Simulation summary

At the GGA-PBE level, Cd3Cu6FeLa2 (P2/m, No. 10) shows a heat of formation of -0.10 eV per atom.
At the rVV10 level, C3Si (P3m1, No. 156) shows a heat of formation of 0.44 eV per atom.
At the GGA-PBEsol level, InBSb2 (R3m, No. 160) (remark: doubtful: it includes the strain energy of another functional's geometry) shows a heat of formation of 0.45 eV per atom.
According to GGA-PBE, Ti2Hf3Ge3 (P63/mcm, No. 193) (remark: doubtful: it includes the strain energy of another functional's geometry) has a heat of formation of -0.73 eV per atom.
At the r²SCAN level, Ni3TeO6 (R3, No. 146) (remark: not the ground state; doubtful: it includes the strain energy of another functional's geometry) shows a heat of formation of -1.16 eV per atom. As measured, Ni3TeO6 (R3) has a formation enthalpy of -1.311 eV/atom (powder, 298 K, transpiration vapour pressure).
At the GGA-PBEsol level, Al2AsSb (P3m1) shows a heat of formation of -0.24 eV per atom.
According to GGA-PBE, SnZr2HfSe8 (I-4, No. 82) (remark: doubtful: it includes the strain energy of another functional's geometry) has a heat of formation of -0.89 eV per atom.
At the PET-OMAD-S (machine-learned potential) level, ordered AlTe0.5Se0.25S0.25 (Cm, No. 8) shows a heat of formation of -0.33 eV per atom.